DFT results

Formula	Space group	expt.	Method	Energy of formation [eV/atom]
Mg4Hg4Si8P15N	P1	-	r2SCANh	-0.35
Sc3SnB	Pm-3m	-	DFT-r2SCAN	-0.69
Sc4GaTe	P4/nmm	-	r2SCAN+rVV10	-0.71
SrMg5Al2	Immm	-	DFT-r2SCAN	-0.08
NaAg7B24O40	P1	-	r2SCANh	-2.25
GaPb4	I4/m	-	DFT-r2SCAN	0.08
Co2TiSi	Fm-3m	formation enthalpy = -245 kJ/mol (give or take 0.018, at 298 K, by direct synthesis calorimetry)	DFT-r2SCAN	-0.69
In3SbS6	P21/m	-	r2SCAN+rVV10	-0.63